formula & space group & theory & volume [Å3/atom] & measured \\
\hline
Al$_{26}$GaP$_{27}$ & F$\bar{4}$3m & B3LYP & 21.0 & - \\
Fe$_{3}$Pt$_{4}$ & I4/mmm & r²SCAN & 14.1 & - \\
GeN$_{2}$Ti$_{4}$ & Cmcm & r²SCAN & 12.3 & - \\
IrLi & Pmmn & r²SCAN & 13.4 & IrLi (P-6m2): volume = 13.36 Å³/atom (diffraction) \\
TaPd15Se32 & P1 & r²SCAN & 21.1 & - \\
PaFeSb2 & P4/nmm & r2SCAN+rVV10 & 22.0 & - \\
H$_{3}$RhSm & Cmcm & r²SCAN & 10.6 & - \\
As$_{2}$HfO$_{8}$Sr & C2/m & r²SCAN & 14.8 & - \\
BaO$_{3}$Zn$_{2}$ & Cmc2$_{1}$ & r²SCAN & 14.9 & - \\
CInNb$_{2}$ MAX phase & - & r²SCAN & 15.8 & - \\
CrO$_{48}$Pb$_{16}$Zr$_{15}$ & P1 & r²SCAN & 14.4 & - \\
Ag$_{4}$Se$_{8}$Sn$_{3}$ & R$\bar{3}$m & r2SCAN+rVV10 & 24.5 & - \\
Heusler GaRu$_{2}$Ta & - & r2SCAN+rVV10 & 14.4 & - \\
Cd$_{7}$Hg$_{8}$S$_{8}$Te$_{8}$Ti & P1 & r2SCAN+rVV10 & 29.6 & - \\
LaAuZnP2 & Cm & r²SCAN & 20.7 & - \\
Sr2GaPbN & P21/m & r²SCAN & 26.2 & - \\
Bi2FeGaO6 & P1 & r2SCAN+U & 13.4 & - \\
As$_{3}$In$_{5}$Se$_{3}$ & Cm & HSE06 & 29.6 & - \\
Ti3Ta2MoB4 & Amm2 & r²SCAN & 11.8 & - \\
In$_{2}$O$_{6}$PbZn & R3 & r²SCAN & 12.6 & - \\
In$_{7}$La$_{3}$Pt$_{4}$ & C2/m & r2SCAN+rVV10 & 22.8 & - \\
Ca$_{24}$Co$_{5}$O$_{36}$Sc & P$\bar{3}$ & r2SCAN+U & 12.2 & - \\
Cd$_{3}$Ta(H$_{2}$PO$_{3}$)$_{8}$·4H$_{2}$O & P1 & r2SCAN+rVV10 & 10.0 & - \\
AuPd$_{2}$Te$_{6}$ & P$\bar{3}$1m & optB86b-vdW & 25.2 & - \\